Simulation summary

Calculations on tetragonal ordered TlInI0.75Cl0.25Br in I4mm with DFT (PBE) yield a ρ of 5.861 g/cm^3, a ⟨d_NN⟩ of 3.319 angstrom, a cell length a of 8.256 angstrom, a unit-cell edge length c of 16.73 angstrom, an average distance from Cl to its 14 nearest neighbors of 3.859 angstrom and an average distance from I to its 14 nearest neighbors of 3.877 angstrom.
With r2SCAN meta-GGA, we obtain for orthorhombic Nb4W2Ta3Mo in Amm2 a ρ of 13.25 g/cm^3, a ⟨d_NN⟩ of 2.771 angstrom, a cell length a of 3.243 angstrom, a unit cell dimension b of 4.615 angstrom, a unit-cell edge length c of 23.08 angstrom and an average distance from Mo to its 8 nearest neighbors of 2.781 angstrom.
With DFT (PBE), we obtain for cubic Ta3In in Fm-3m a ρ of 14.44 g/cm^3, a ⟨d_NN⟩ of 2.907 angstrom, a cell length a of 6.714 angstrom, an average distance from Ta to its 8 nearest neighbors of 2.907 angstrom and an average distance from In to its 8 nearest neighbors of 2.907 angstrom.
Calculations on monoclinic ordered Ge0.375Sn0.5Si0.125 in Cm with DFT (PBE) yield a ρ of 4.792 g/cm^3, a ⟨d_NN⟩ of 2.609 angstrom, a cell length a of 10.96 angstrom, a unit cell dimension b of 4.361 angstrom, a unit-cell edge length c of 10.45 angstrom and a conventional unit-cell parameter β of 90.09 degrees.
Experiment gives Sb2Se2S (Pnma) a = 11.69, b = 3.936, c = 11.533 Å (300 K, powder XRD, on the paper's own axes). With PBE+D3(BJ), we obtain for Sb2Se2S in Pnma a ρ of 5.636 g/cm^3, a ⟨d_NN⟩ of 2.634 angstrom, a cell length a of 11.55 angstrom, a unit cell dimension b of 3.944 angstrom, a unit-cell edge length c of 11.21 angstrom and an average Se nearest-neighbor distance of 2.674 angstrom.
With DFT (PBEsol), we obtain for Ga3As2N in I-4m2 a ρ of 5.630 g/cm^3, a ⟨d_NN⟩ of 2.243 angstrom, a cell length a of 3.747 angstrom, a unit-cell edge length c of 15.68 angstrom, an average distance from N to its 4 nearest neighbors of 2.098 angstrom and an average distance from As to its 4 nearest neighbors of 2.392 angstrom.
Calculations on trigonal In3Al2GaN6 in P31m with DFT (PBE) yield a ρ of 5.673 g/cm^3, a ⟨d_NN⟩ of 1.976 angstrom, a cell length a of 5.815 angstrom, a unit-cell edge length c of 5.519 angstrom, an average distance from Ga to its 4 nearest neighbors of 2.045 angstrom and an average distance from Al to its 4 nearest neighbors of 1.961 angstrom.
With DFT (PBEsol), we obtain for orthorhombic HfSnSiGeO8 in Cmm2 a ρ of 6.972 g/cm^3, a ⟨d_NN⟩ of 1.866 angstrom, a cell length a of 6.410 angstrom, a unit cell dimension b of 6.519 angstrom, a unit-cell edge length c of 5.995 angstrom and an average distance from Sn to its 6 nearest neighbors of 2.059 angstrom.
When Ti0.5Zr0.5O2 (orthorhombic, Pbcn) is measured, the density is 5.15 g/cm³ (theoretical density from unit cell). With DFT (PBEsol), we obtain for monoclinic ordered Ti0.5Zr0.5O2 in P21/c a ρ of 4.888 g/cm^3, a ⟨d_NN⟩ of 1.970 angstrom, a cell length a of 5.611 angstrom, a unit cell dimension b of 4.748 angstrom, a unit-cell edge length c of 5.626 angstrom and a conventional unit-cell parameter β of 113.0 degrees.
With r2SCAN meta-GGA, we obtain for hexagonal ordered Zr0.25Ti0.75B2 in P6/mmm a ρ of 4.939 g/cm^3, a ⟨d_NN⟩ of 1.964 angstrom, a cell length a of 6.128 angstrom, a unit-cell edge length c of 3.322 angstrom and an average distance from Ti to its 12 nearest neighbors of 2.418 angstrom.
With r2SCAN meta-GGA, we obtain for monoclinic ordered Mg0.75Zn0.25Se0.75S0.25 in Cm a ρ of 3.464 g/cm^3, a ⟨d_NN⟩ of 2.466 angstrom, a cell length a of 15.09 angstrom, a unit cell dimension b of 4.112 angstrom, a unit-cell edge length c of 7.116 angstrom and a conventional unit-cell parameter β of 117.9 degrees.
Calculations on triclinic W2MoSi5Ge in P1 with DFT (PBE) yield a ρ of 8.983 g/cm^3, a ⟨d_NN⟩ of 2.572 angstrom, a cell length a of 4.650 angstrom, a unit cell dimension b of 4.654 angstrom, a unit-cell edge length c of 6.666 angstrom and an average distance from Si to its 10 nearest neighbors of 2.648 angstrom.